First-principles data

When Na3WO4Cl (P4/nmm) is measured, a = 7.518, c = 5.36 Å (293 K, diffraction). Calculations on Na3WO4Cl (space group P4/nmm) with HSE06 yield a length of lattice vector a of 7.523 Å and a lattice parameter c of 5.358 Å. When undoped PbS0.5Se0.5 (alloy, Fm-3m) is measured, the band gap is 0.33 eV (300 K). Calculations on Ag substituting for Pb (next to 1 S and 5 Se) in Pb2SeS (space group P4/nmm) (1 in 16) with HSE06 yield a theoretical largest gap near E_F of 0.494 eV and a theoretical gap between the highest occupied and lowest unoccupied levels of 0.000 eV. With optB88-vdW, we obtain for a (10-10)-oriented surface of Hf6GaP2 (space group P-62m) (12.3 Å thick film) a workfunction of 3.90 eV. With HSE06, we obtain for the (10-10) surface of YNi2CuGa4 (space group R-3m) (3.5 Å film) (remark: doubtful: the cells may differ in a second way, such as a distortion that only some of them made, so their differences needn't come from the stated change) a workfunction of 4.15 eV. With BLYP, we obtain for a (110)-oriented film of TiRh8 (roughly 11 Å in thickness, a {100} face of the cubic parent, outermost rhodium substituted with ruthenium) a theoretical band-gap energy of 0.00 eV. With r²SCAN, we obtain for Cu2Cd3HgGa2Se8 (space group C2) a density ρ of 5.892 g cm⁻³, a ⟨d_NN⟩ of 2.492 Å, a length of lattice vector a of 8.257 Å, a lattice parameter b of 11.87 Å, a lattice parameter c of 8.258 Å and a cell angle beta (conventional cell) of 90.00 °. Calculations on neutral V_Ta in TaW5Mo2 (space group Pbam) (32 atoms/cell) with HSE06 yield a density of electronic states g(E) within roughly 0.4 eV on either side of the Fermi level of 0.449 states/eV per atom. As measured, V (Im-3m) has a work function of 4.3 eV (bulk). Calculations on a (001)-oriented surface of vanadium metal (space group Fd-3m) (8.0 Å thick film) with r²SCAN yield a workfunction of 3.57 eV. Calculations on In7PAs4Sb2 (space group R3m) with r²SCAN yield a length of lattice vector a of 4.388 Å and a lattice parameter c of 75.42 Å. With PBEsol, we obtain for SrCo3Rh2P2 (space group Cm) a formation energy from the elements of -0.56 eV atom⁻¹. Calculations on N substituting for O (next to 2 Al and 1 Ti) in Al4TiGeO10 (space group Amm2) (1 in 30) with HSE06 yield a theoretical largest gap near E_F of 2.459 eV, a theoretical gap between the highest occupied and lowest unoccupied levels of 2.459 eV, a cell spin magnetic moment of 1 Bohr magnetons and a largest local magnetic moment (spin contribution) of 0.622 Bohr magnetons. Calculations on the (100) surface of VOF (space group P41212) (9.2 Å film) with HSE06 yield an ionization potential (IP) of 6.73 eV. With PBEsol, we obtain for neutral In_Ti (next to 2 Hf, 4 In and 6 Ti) in Hf2Ti4In3 (space group C2/m) (27 atoms/cell) a density of electronic states g(E) within roughly 0.4 eV on either side of the Fermi level of 0.907 states/eV per atom. Calculations on TaMoS3Te (space group P2/m) with vdW-DF yield a density of electronic states g(E) within roughly 0.4 eV on either side of the Fermi level of 0.492 states/eV per atom. Calculations on NaLiH6Si4O12 (space group Cc) with AK13 yield an average high-frequency dielectric constant of 2.180 and a n_avg (long-wavelength limit, mean over directions) of 1.477. With PET-OMat-S (machine-learned potential), we obtain for V2Zn3HgGa2 (space group Fmmm) a S-wave velocity of the polycrystalline material of 2.422 km s⁻¹ and an elastic-constant Debye temperature T_D of 323.9 K. With BEEF-vdW, we obtain for Sc2In2Al2GaN7 (space group Cm) a theoretical band-gap energy of 1.92 eV. Calculations on Ba2Sr2P2O (space group I4/mmm) with SevenNet-l3i5 (machine-learned potential) yield a G_H of 22.69 GPa, a Young's modulus (Voigt–Reuss–Hill average) of 58.34 GPa, a C11 of 98.00 GPa, a C12 of 24.88 GPa, a C13 of 18.99 GPa and a C33 of 87.30 GPa. With r²SCAN+rVV10, we obtain for ordered PtSe1.5S0.5 (space group P-3m1) (remark: doubtful: it includes the strain energy of another functional's geometry) an E_mix (ref. PtS2 and PtSe2, both P-3m1) of 4.212 meV atom⁻¹. Calculations on Mg4La2PtAg (space group Amm2) with PET-OMAD-S (machine-learned potential) yield a formation energy from the elements of -0.43 eV atom⁻¹. Calculations on N_B (site 2 of 2) in β-molybdenum diboride (space group R-3m) (1-in-16 replacement) with r²SCAN yield a substitution energy of 4.30 eV. Calculations on Zr4IrGa (space group I422) with PBEsol (remark: without LO-TO splitting) yield a highest phonon wavenumber at q = 0 (without LO–TO splitting) of 248 cm-1. Calculations on neutral Vac_C (next to 6 V) in TiVInC (space group P-3m1) (32-atom simulation cell, with respect to the elemental phases) with HSE06 (remark: doubtful: it includes the strain energy of another functional's geometry) yield a formation energy E_f of 2.25 eV. Calculations on a (11-20)-oriented surface of PdAg5Sn2 (space group P3m1) (6.1 Å thick film) with PET-OMAD-S (machine-learned potential) yield a surface energy of 0.70 J/m2.